Ba(OH)$_2$·3H$_2$O (No. 62) was studied in HSE06, where its calculated minimum direct band gap equals 6.62 eV. Zn$_3$TeSe$_2$ (No. 44) was studied in HSE06, where its calculated minimum direct band gap equals 2.12 eV and its calculated fundamental gap including spin–orbit effects equals 1.97 eV. monoclinic LaNbO$_4$ was studied in HSE06, where its calculated minimum direct band gap equals 5.44 eV. When it is measured, the band gap is 4.35 eV (monoclinic fergusonite, powder, UV-vis diffuse reflectance). Within HSE06, CaTiF5 (C2/c) is found to have a calculated minimum direct band gap of 3.33 eV. Within HSE06, Bi$_2$O$_2$Te (No. 139) is found to have a calculated minimum direct band gap of 1.71 eV and a density of 9.56 g/cm3. MgMnF$_5$ (No. 2) was studied in HSE06, where its calculated minimum direct band gap equals 3.99 eV. Within HSE06+D3, La$_3$Al$_5$O$_{12}$ (No. 230) is found to have a calculated minimum direct band gap of 5.23 eV, a calculated fundamental gap including spin–orbit effects of 5.22 eV, a density of 5.33 g/cm3 and a decomposition energy ΔE$_d$ (compound minus competing phases) of 101 meV per atom. Cu$_2$HgGeTe$_2$S$_2$ (No. 5) was studied in HSE06, where its calculated minimum direct band gap equals 0.69 eV and its calculated fundamental gap including spin–orbit effects equals 0.61 eV. Within r²SCAN+rVV10, chalcopyrite AgInS2 (I-42d) is found to have a calculated minimum direct band gap of 0.78 eV. Experimentally, AgInS2 (I-42d) has a band gap of 1.87 eV (tetragonal chalcopyrite). Within HSE06, Na$_2$HgSiTe$_4$ (No. 5) is found to have a calculated minimum direct band gap of 2.15 eV and a calculated fundamental gap including spin–orbit effects of 1.90 eV. Sr$_2$Mg$_2$As$_3$ (No. 12) was studied in HSE06, where its calculated minimum direct band gap equals 1.09 eV and its calculated fundamental gap including spin–orbit effects equals 0.99 eV. Within HSE06, YSbSe3 (P21/m) is found to have a calculated minimum direct band gap of 1.75 eV.